When tetragonal Mn2FeNi (P4mm) (+4.5% uniaxial strain along [100]) is calculated with revPBE (remark: doubtful), the magnetic moment is 0.65 μB per atom. We ran PBE on rhombohedral CrV3O6 (R3) and found that its formation energy is -2.11 eV/atom. We ran revPBE on hexagonal MoNbN2 (P-6m2) and found that its average DOS within approximately ±0.2 eV of the Fermi level is 0.473 states/eV per atom and its average band velocity magnitude at E_F is 3.826 10⁵ m/s. We ran PBE on orthorhombic Au2AgIn (Pmm2) (+1.2% shear strain between [001] and [100]) and found that its average DOS within approximately ±0.2 eV of the Fermi level is 0.262 states/eV per atom and its average band velocity magnitude at E_F is 11.52 10⁵ m/s. We ran rev-vdW-DF2 on AgGaO2 (P4/mmm) and found that its average DOS within approximately ±0.2 eV of the Fermi level is 0.480 states/eV per atom and its average band velocity magnitude at E_F is 1.582 10⁵ m/s. When orthorhombic Pb2ZrTiO6 (Pmm2) (-2.25% biaxial strain in the (001) plane) is calculated with SevenNet-0 (machine-learned potential), the energy relative to the unstrained structure is 4.822 meV/atom and the half-trace of the in-plane stress tensor (compression negative) is -2.086 GPa. When LuCu6Al6 (Immm) is calculated with r²SCAN, the average DOS within approximately ±0.4 eV of the Fermi level is 0.262 states/eV per atom. We ran PBE on cubic PtNiSi (F-43m) (at 10 GPa) (remark: without LO-TO splitting) and found that its highest phonon wavenumber at q = 0 (without LO–TO splitting) is 293 1/cm. When tetragonal MoCoNiSi6 (I4mm) is calculated with MACE-MPA-0 (machine-learned potential), the V/N is 13.8 A^3/atom. We ran PBE+D3(BJ) on monoclinic LiAuI4 (P21/c) (+1.5% biaxial strain in the (001) plane) and found that its V/N is 32.4 A^3/atom. When unstrained LiAuI4 (P21/c) is measured, the volume is 33.09 Å³/atom (diffraction). When PbMgSeTe (P3m1) is calculated with WC, the V/N is 34.6 A^3/atom. We ran MACE-MPA-0 (machine-learned potential) on rhombohedral ScAlO3 (R32) (R32 order with 75% unlike pairs) and found that its V/N is 10.3 A^3/atom. Experiment gives ScAlO3 (Pnma) a volume of 9.30 Å³/atom (283 K, diffraction). We ran PBE+SOC on α′-Ag3In (Pm-3m) and found that its computed bandgap energy is 0.00 eV. When tetragonal TiCuAl2 (P4/mmm) is calculated with PBEsol, the average DOS within approximately ±0.2 eV of the Fermi level is 0.453 states/eV per atom, the average band velocity magnitude at E_F is 4.594 10⁵ m/s, the unscreened plasma energy averaged over polarisation directions is 4.525 eV, the ab-plane unscreened plasma frequency is 4.213 eV, the unscreened plasma frequency along c is 5.090 eV and the ρ_0λ averaged over transport directions is 13.12 10⁻¹⁶ Ω m². When rhombohedral HfTi2V2N5 (R3m) (-1.6% biaxial strain in the (0001) plane) is calculated with GFN1-xTB (tight binding) (remark: doubtful: it relaxed to a cell whose proportions differ from the given one's by over 8%), the energy relative to the unstrained structure is 6.817 meV/atom and the half-trace of the in-plane stress tensor (compression negative) is -8.386 GPa. When trigonal YInN2 (P-3m1) is calculated with PW91, the direction-averaged hole mass m_h (harmonic mean) is 0.454 m_0.